At the HSE level, the point defect V_{P}^× (site 3 of 3) in ordered Ga0.875Al0.125P0.75As0.25 (Cmm2) (periodic cell with 32 atoms) shows a computed widest band gap in the vicinity of the Fermi level of 0.606 eV and a computed ε(lowest unoccupied) − ε(highest occupied) of 0.000 eV.
At the DSH level, SrUSe2O8 (P-1) shows a computed widest band gap in the vicinity of the Fermi level of 5.863 eV and a computed ε(lowest unoccupied) − ε(highest occupied) of 5.863 eV.
According to HSE, a neutral Nb vacancy in NaBa3NbO6 (R-3c) (44-atom cell) has a computed widest band gap in the vicinity of the Fermi level of 2.304 eV, a computed ε(lowest unoccupied) − ε(highest occupied) of 1.274 eV, a total magnetic moment per cell of 5 μB and a maximum local spin moment of 0.655 μB.
According to RS-DDH, Mg3Zn4O7 (Imm2) has a computed widest band gap in the vicinity of the Fermi level of 4.346 eV and a computed ε(lowest unoccupied) − ε(highest occupied) of 4.346 eV.
According to BEEF-vdW, Be3Zn3SeTe5 (P3m1) has a computed widest band gap in the vicinity of the Fermi level of 1.016 eV and a computed ε(lowest unoccupied) − ε(highest occupied) of 1.016 eV.
According to r2SCAN+D3(BJ)-ATM, the point defect V_{I}^× in ZrCl2I2 (P2/c) (periodic cell with 30 atoms) has a computed widest band gap in the vicinity of the Fermi level of 1.155 eV and a computed ε(lowest unoccupied) − ε(highest occupied) of 0.974 eV.
At the r²SCAN level, the point defect V_{Cd}^× (site 2 of 4) in Cd4Hg2Se5Te (Cm) (periodic cell with 36 atoms) shows a computed widest band gap in the vicinity of the Fermi level of 0.590 eV and a computed ε(lowest unoccupied) − ε(highest occupied) of 0.000 eV.
According to PBE0-1/3, a neutral Mg interstitial in MgZn5SeTe5 (P3m1) (36-atom cell) has a computed widest band gap in the vicinity of the Fermi level of 2.318 eV and a computed ε(lowest unoccupied) − ε(highest occupied) of 2.318 eV.
According to MS2, YTlSeTe (R3m) has a computed widest band gap in the vicinity of the Fermi level of 1.029 eV and a computed ε(lowest unoccupied) − ε(highest occupied) of 1.029 eV.
At the HSE level, Cd substituting for Zn (next to 4 S) in Mg2Zn2S3Se (R3m) (1 in 8) shows a computed widest band gap in the vicinity of the Fermi level of 3.040 eV and a computed ε(lowest unoccupied) − ε(highest occupied) of 3.040 eV.
According to CAM-B3LYP, gadolinium sesquichloride (C2/m) (remark: doubtful) has a computed widest band gap in the vicinity of the Fermi level of 3.158 eV and a computed ε(lowest unoccupied) − ε(highest occupied) of 3.158 eV. Experimentally, Gd2Cl3 (C2/m) has a band gap of 0.85 eV (electrical measurements).
According to PBE0, the point defect Sc_{In} in tetragonal Rb2KInF6 (1-in-4 replacement) has a computed widest band gap in the vicinity of the Fermi level of 8.489 eV and a computed ε(lowest unoccupied) − ε(highest occupied) of 8.489 eV.
According to GGA-PBEsol, the point defect Pb_{Bi} (site 2 of 2) in SrBi2HfO6 (R3) (1-in-6 replacement) has a computed widest band gap in the vicinity of the Fermi level of 2.697 eV and a computed ε(lowest unoccupied) − ε(highest occupied) of 0.118 eV.
At the HSE level, the point defect V_{Ir}^× (site 1 of 2) in Sc3IrO6 (R-3) (periodic cell with 40 atoms) shows a computed widest band gap in the vicinity of the Fermi level of 2.274 eV, a computed ε(lowest unoccupied) − ε(highest occupied) of 1.344 eV, a total magnetic moment per cell of 1 μB and a maximum local spin moment of 0.749 μB.
According to DD-r2SCANH, a neutral In vacancy in InAl4N5 (Imm2) (50-atom cell) (remark: doubtful) has a computed widest band gap in the vicinity of the Fermi level of 2.144 eV. Measurements on Al0.8In0.2N (alloy, P63mc) find a band gap of 4.24 eV (film, along c, 300 K, spectroscopic ellipsometry).
At the HISS level, GaAl3B4CN7 (P1) (near configuration) (remark: doubtful: the cells may differ in a second way, such as a distortion that only some of them made, so their differences needn't come from the stated change) shows a computed widest band gap in the vicinity of the Fermi level of 4.447 eV and a computed ε(lowest unoccupied) − ε(highest occupied) of 4.447 eV.
According to HSE, the point defect Zn_{Ga} (site 2 of 5) in In2Ga5P4As3 (Cm) (1-in-10 replacement) has a computed widest band gap in the vicinity of the Fermi level of 1.363 eV and a computed ε(lowest unoccupied) − ε(highest occupied) of 0.000 eV.
According to PBE0, iron phosphate (P-1) has a computed widest band gap in the vicinity of the Fermi level of 4.896 eV, a computed ε(lowest unoccupied) − ε(highest occupied) of 4.896 eV and a maximum local spin moment of 4.099 μB. Experiment gives FePO4 (Pnma) an ordered moment of 4.15 μB (for Fe, at 2 K, by neutron diffraction, on a powder).
At the HSE level, Ag substituting for Cu in CuNb2O6 (P-1) (1 in 4) (remark: not the ground state; doubtful) shows a computed widest band gap in the vicinity of the Fermi level of 2.120 eV. As measured, CuNb2O6 (phase not stated) has a band gap of 1.9 eV (powder, p-type, solution combustion synthesis, calcined at 600 C).
At the HSE level, Ba2BiNbO6 (I4/m) shows a computed widest band gap in the vicinity of the Fermi level of 3.283 eV and a computed ε(lowest unoccupied) − ε(highest occupied) of 3.283 eV. In the lab, Ba2BiNbO6 (double perovskite, R-3) shows a band gap of 2.8 eV (film, 300 K, UV-vis-NIR absorption).
According to GGA-PBEsol, the point defect O_{i}^× in LiCaGaF6 (P312) (periodic cell with 27 atoms) has a computed widest band gap in the vicinity of the Fermi level of 3.910 eV and a computed ε(lowest unoccupied) − ε(highest occupied) of 3.910 eV.
According to HSE, the point defect S_{Se} (next to 1 Al and 2 In) in CuIn4AlSe8 (P-42m) (x_S = 6.25%) has a computed widest band gap in the vicinity of the Fermi level of 1.296 eV and a computed ε(lowest unoccupied) − ε(highest occupied) of 1.296 eV.
According to GW (G0W0@r2SCAN), the point defect Se_{O} (site 4 of 4) in SrPbHf2O6 (Amm2) (1-in-18 replacement) has a computed widest band gap in the vicinity of the Fermi level of 4.244 eV and a computed ε(lowest unoccupied) − ε(highest occupied) of 4.244 eV.
At the HISS level, Ge substituting for Mg in Mg2C (Fm-3m) (1 in 32) (remark: doubtful) shows a computed widest band gap in the vicinity of the Fermi level of 1.620 eV, a total magnetic moment per cell of 0.500 μB and a maximum local spin moment of 0.032 μB.
At the GGA-PBEsol level, Cl substituting for Se (next to 1 Cr, 3 Na and 2 Sc) in Na2ScCrSe4 (P2/m) (1 in 16) shows a computed widest band gap in the vicinity of the Fermi level of 0.490 eV and a computed ε(lowest unoccupied) − ε(highest occupied) of 0.000 eV.
According to B3LYP, MgCd2HgSe4 (I-42m) has a computed widest band gap in the vicinity of the Fermi level of 1.819 eV and a computed ε(lowest unoccupied) − ε(highest occupied) of 1.819 eV.
According to r2SCAN0, the point defect As_{Se} (3-fold site) in BaSiSe3 (C2/m) (x_As = 4.17%) (remark: doubtful) has a computed widest band gap in the vicinity of the Fermi level of 2.544 eV.
According to r2SCAN0, the point defect Li_{i}^× in V5O12 (P1) (periodic cell with 34 atoms) has a computed widest band gap in the vicinity of the Fermi level of 3.499 eV, a computed ε(lowest unoccupied) − ε(highest occupied) of 3.499 eV, a total magnetic moment per cell of 3 μB and a maximum local spin moment of 0.813 μB.
At the GW (G0W0@r2SCAN) level, Se substituting for S (next to 2 Hg and 2 Zn) in MgHg3Zn2S6 (Cm) (1 in 18) shows a computed widest band gap in the vicinity of the Fermi level of 1.460 eV and a computed ε(lowest unoccupied) − ε(highest occupied) of 1.460 eV.
According to r²SCAN, Cl substituting for O (5-fold site) in Sr2MgTeO6 (C2/m) (1 in 24) has a computed widest band gap in the vicinity of the Fermi level of 1.914 eV and a computed ε(lowest unoccupied) − ε(highest occupied) of 0.335 eV.
According to r²SCAN, the point defect As_{Te} (site 1 of 2) in ordered CuAlS0.5Te1.5 (C2) (1-in-12 replacement) has a computed widest band gap in the vicinity of the Fermi level of 1.422 eV and a computed ε(lowest unoccupied) − ε(highest occupied) of 0.000 eV.
At the DD-r2SCANH level, a neutral O vacancy in RbGeO6I (P312) (27-atom cell) shows a computed widest band gap in the vicinity of the Fermi level of 5.351 eV and a computed ε(lowest unoccupied) − ε(highest occupied) of 5.351 eV.